- InSb (Pmna): DFT-PBEsol cell volume per atom 27.3 A^3/atom [lab value: InSb (F-43m): volume = 33.98 Å³/atom (diffraction)]
- C8H10FNO (P-1, #2): r²SCAN+D3(BJ)-ATM effective mass of electrons 2.96 m₀